NpOI (P4/nmm): theory against experiment

### Lattice constant c
| source | value | notes |
|---|---|---|
| rVV10 | 9.076 Å | calculated |
| rev-vdW-DF2 | 9.047 Å | calculated |
| experiment | 9.193 Å | diffraction |

### Lattice constant a
| source | value | notes |
|---|---|---|
| rVV10 | 4.064 Å | calculated |
| rev-vdW-DF2 | 3.98 Å | calculated |
| experiment | 4.051 Å | diffraction |

### Volume
| source | value | notes |
|---|---|---|
| LDA+U | 23.81 Å³/atom | calculated |
| r²SCAN+rVV10 | 24.74 Å³/atom | calculated |
| HSE06+D3(BJ) | 22.97 Å³/atom | calculated |
| rVV10 | 24.99 Å³/atom | calculated |
| r²SCAN+D3(BJ) | 24.73 Å³/atom | calculated |
| rev-vdW-DF2 | 23.88 Å³/atom | calculated |
| experiment | 25.14 Å³/atom | diffraction |